DFT results

Li3Fe2O5 in P-1, double counting: following, bands: pbesol, kelvin: 600 by PBEsol+DMFT at 600 K -> magnetic ions' share of the states at the poorer edge of the gap by DMFT, taken as 0 if there is no gap or a wide band sets it 31 %
Tb₃V in No. 57 by the learned potential PET-OMat, at its own relaxed structure and not DFT's -> volume in a learned potential, at its own relaxed structure 27.80 Å³ per atom, formation energy in a learned potential, at its own relaxed structures 0.090 eV per atom, energy above rivals in a learned potential, at its own relaxed structures 90 meV per atom
ErMo3 in P4/n by r2SCAN (remark: 4f moments left out) -> largest atomic moment 0.19 μB, magnetisation 0.00 T, size of the spin polarisation at Fermi level 0.00 %, lead of parallel spins over the best other order -26 meV per magnetic atom
CrTe in P4/nmm, double counting: fixed, kelvin: 600 by r²SCAN+DMFT at 600 K with a fixed double counting, paramagnetic -> paramagnet's gap by DMFT 0.0 eV, paramagnet's largest lasting local moment along one axis by DMFT 3.44 μB, largest instantaneous local moment along one axis by DMFT 3.72 μB; vs observed: CrTe (B8_1 (NiAs type), P63/mmc): band gap 0 eV (metallic, no gap)
Sb4Te3 in P-3m1 by r²SCAN+rVV10 -> shear modulus 22 GPa, Young's modulus 55 GPa
Si₃N₄ (0 1 3) in No. 74 by r2SCAN (remark: may be polar) -> surface energy 2.57 J/m2; vs observed: Si3N4 (phase not stated): mean surface energy 1.8 J/m² (clean powder)
BiScTe3 in P4/nmm by r²SCAN+rVV10 -> net moment 0.00 μB/atom
CoTi₂WN₅ in No. 2 by r2SCAN -> net moment 0.00 μB/atom
FeIn₂SiSe₆ in No. 5 by r²SCAN+rVV10 -> calculated band gap 0.60 eV
Ni3BiN in P3 by r²SCAN+rVV10 -> energy of formation 0.13 eV/atom
Y₃CoFe₃O₁₀ in No. 12 by r2SCAN -> largest atomic moment 3.71 μB, magnetisation 0.00 T, lead of parallel spins over the best other order -150 meV per magnetic atom
NiCoMoS4 in P3m1 by r²SCAN+rVV10 -> density 5.17 g/cm³, energy above competing phases 78 meV/atom, cohesive energy 4.67 eV/atom, states at Fermi level 0.33 per eV per atom
kesterite Ag₂ZnSiS₄ by r²SCAN+rVV10 -> shear modulus 16 GPa, Young's modulus 45 GPa
LaF3 in Pm-3n by r2SCAN -> net moment 0.00 μB/atom
Co₃NiSi₈ in No. 221 by r²SCAN+DMFT at 600 K with a fixed double counting, paramagnetic -> paramagnet's gap by DMFT 0.0 eV, mass enhancement by DMFT 1.07, electronic heat capacity coefficient γ by DMFT, per formula unit 8.4 mJ/(mol K²), largest instantaneous local moment along one axis by DMFT 1.23 μB, paramagnet's largest lasting local moment along one axis by DMFT 0.03 μB
PON in No. 2, without spin polarization by r²SCAN+rVV10 -> energy of formation -1.27 eV/atom; vs observed: PON (alloy, I-42d): formation enthalpy -371.7 kJ/mol (298 K, high-temperature solution calorimetry in sodium molybdate melt)